First-principles data

We ran HSE06+D3 on a 2D form of hexagonal zirconium diselenide (ZrSe₂) (space group No. 186) (4 layers) (remark: doubtful) and found that its electron affinity is 5.12 eV. Experiment gives ZrSe2 (P-3m1) an electron affinity of 5.02 eV ((001) face, photoemission threshold minus known band gap).